First-principles data

Ti$_{8}$C$_{4}$N$_{3}$ (space group C2/m, No. 12) by isotropic Eliashberg theory in r2SCAN => T$_{c}$ (isotropic Migdal–Eliashberg) 0.1 K
Ag2HgSnTe2Se2 (space group C2) by r2SCAN+rVV10 => V/N 30 Å3/atom
Te3S (space group P3121), temperature: 300, carriers: electrons, doping: 19 by AMSET, without screening, in r2SCAN with spin-orbit coupling => n-type carrier mobility at 300 K computed with AMSET 79 cm²/(V s), Seebeck coefficient calculated with AMSET at 300 K and an electron concentration of 10¹⁹ cm⁻³ -304 μV K⁻¹, (S²σ)_max (n-type, T = 300 K, AMSET) 16.8 μW/(cm K²)
CaGe3Si4 (space group P-3m1) by r2SCAN meta-GGA => elastic shear modulus 57 GPa, E 136 GPa
CsRbTi$_{4}$V$_{6}$O$_{24}$ (space group R$\bar{3}$, No. 148) by r2SCAN+U => heat of formation -2.7 eV per atom
Cs$_{2}$NaNiPd$_{2}$RhTe$_{6}$ (space group C2/m, No. 12), (001) surface plane, no spin by r2SCAN+rVV10 (remark: may be polar) => surface energy per unit area 0.4 J/m^2
Cu$_{3}$In$_{7}$ (space group Im$\bar{3}$m, No. 229) by r2SCAN, for the best-conducting or the mean polarisation => energy of the first plasmon for the polarisation of highest conductivity or averaged over polarisations 11.75 eV
BaSi$_{2}$ (barium silicide) (space group P6$_{3}$/mmc, No. 194) by r2SCAN meta-GGA => V/N 25 Å3/atom [experiment: BaSi2 (P-3m1): volume 25.20 Å³/atom (diffraction)]
FeTi$_{3}$Nb$_{2}$O$_{12}$ (space group Cmmm, No. 65) by r2SCAN+U => maximum local moment m$_{max}$ 3.42 Bohr magnetons, magnetization 0.00 T, energy by which FM order is favored over the best competing order -8 meV per magnetic atom
Sr$_{2}$Pb (space group Pnma, No. 62) by HSE06 hybrid DFT => calculated E$_{gap}$ 0.1 eV
V$_{2}$MoN$_{3}$ (space group P$\bar{6}$m2, No. 187), (20$\bar{2}$3) surface plane by r2SCAN meta-GGA => surface energy per unit area 2.7 J/m^2
Cu$_{4}$CdSn (space group F$\bar{4}$3m, No. 216) by G0W0@r2SCAN => G0W0 quasiparticle lifetime of electrons 2 eV above the Fermi level 17.9 fs, electron IMFP at 2 eV (G0W0) 18.7 nm, electron IMFP at 5 eV (G0W0) 4.5 nm, hot-hole lifetime at 2 eV (G0W0) 21.3 fs, inelastic mean free path (IMFP) of 2 eV holes from G₀W₀ 4.4 nm
RhTa$_{13}$O$_{34}$ (space group P$\bar{1}$, No. 2) by r2SCAN+rVV10 => V/N 12 Å3/atom
Li$_{5}$Pd$_{4}$Pt (space group P4/m, No. 83) by r2SCAN meta-GGA => bulk modulus 88 GPa
Cu$_{2}$CdSiTeS$_{3}$ (space group Cm, No. 8) by HSE06 hybrid DFT => calculated smallest direct gap 1.84 eV, volumetric mass density 4.76 g/cm^3, energy relative to competing phases 47 meV atom⁻¹
BiInSe$_{3}$ (space group R3m, No. 160), (01$\bar{1}$8) surface plane by r2SCAN+rVV10 => surface energy per unit area 0.4 J/m^2
CuBe$_{2}$CoO$_{4}$ (space group P$\bar{3}$m1, No. 164), temperature: 300, mass of: Co, mass: 27.0 by Boltzmann equation in r2SCAN+U, with Co's mass set to 27 => directionally averaged κ$_{L}$ at 300 K from the r2SCAN+U phonon BTE with one element's mass altered 125.67 W/m-K, κ$_{L}$ along the highest-κ$_{L}$ direction with one element's mass modified (BTE, r²SCAN+U, 300 K) 158.42 W/m-K, smallest principal value of the lattice thermal conductivity tensor at 300 K from the Boltzmann transport equation with r²SCAN+U and a modified mass for one element 60.18 W/m-K, lattice thermal conductivity anisotropy ratio κ$_{max}$/κ$_{min}$ at 300 K (BTE, r2SCAN+U, one element's mass changed) 2.63, directionally averaged lattice thermal conductivity of the isotopically pure crystal at 300 K from the Boltzmann transport equation using r²SCAN+U, with an altered atomic mass for one element 128.51 W/m-K, r2SCAN+U BTE mode-averaged phonon linewidth normalized by frequency at 300 K with mass substitution on one element 0.45 %
PdPt$_{4}$S$_{5}$ (space group P4$_{2}$/m, No. 84) by r2SCAN meta-GGA => calculated E$_{gap}$ 0.6 eV
Ca5Ti4O13 (space group Cmc21) by r2SCAN, of the electrons alone, at long wavelengths => RI 2.278, birefringence 0.030
LuC (space group Fm-3m) by r2SCAN meta-GGA => rms Fermi velocity 6.62 10⁵ m/s, ħω_p,a 7.16 eV, plasma frequency for light polarized along b 7.16 eV, ω$_{p}$ (E ∥ c) 7.16 eV
rhombohedral BFO (space group R3c, No. 161) by r2SCAN+U => lowest optical phonon frequency at Γ 80 1/cm
NbCaN2 (space group R-3m) by PBEsol with the coupling to phonons => Sommerfeld constant γ 7.85 mJ/(mol K²)
Mo$_{2}$TcGe (space group P4$_{2}$/mmc, No. 131) by anisotropic Eliashberg theory in r2SCAN => superconducting transition temperature from anisotropic Eliashberg theory with the r2SCAN functional 3.6 K
Li$_{4}$Zn$_{5}$In$_{2}$SnN$_{8}$ (space group P$\bar{4}$2m, No. 111) by HSE06 hybrid DFT => V/N 12 Å3/atom
GaAlO$_{3}$ (space group R3c, No. 161) by G0W0@r2SCAN (with r2SCAN's spin-orbit coupling added) => calculated smallest direct gap from G0W0 with spin-orbit coupling 6.98 eV, calculated E$_{g}$,dir − E$_{g}$ (G0W0+SOC) 0.09 eV
PrAuAl (space group Pnma, No. 62) by r2SCAN meta-GGA => V/N 23 Å3/atom
ZrGeSi (space group Cmcm, No. 63), spin-orbit: if heavy by phonons alone in r2SCAN, at 300 K => phonon-limited electrical resistivity at 300 K (r2SCAN, including any spin-orbit correction) 20.50 μΩ cm, electron MFP at 300 K (r²SCAN, incl. SOC correction if any) 15.2 nm
YAc$_{3}$Be$_{4}$O$_{10}$ (space group P1, No. 1), (1$\bar{1}$1) surface plane by r2SCAN meta-GGA => surface energy per unit area 1.1 J/m^2
AgCuTh2N2S2 (space group P-4m2) by HSE06 hybrid DFT => V/N 18 Å3/atom
YbCuO$_{2}$ (space group R$\bar{3}$m, No. 166) by r2SCAN+U (remark: the magnetic order is undecided) => energy by which FM order is favored over the best competing order 0.0 meV per magnetic atom
LaPrNiN$_{2}$ (space group Pnma, No. 62) by r2SCAN meta-GGA (remark: 4f moments left out) => magnetic moment 0.0 μB/atom
Ba$_{3}$Sr$_{2}$Co$_{2}$N$_{4}$ (space group P2$_{1}$/c, No. 14) by r2SCAN meta-GGA => V/N 23 Å3/atom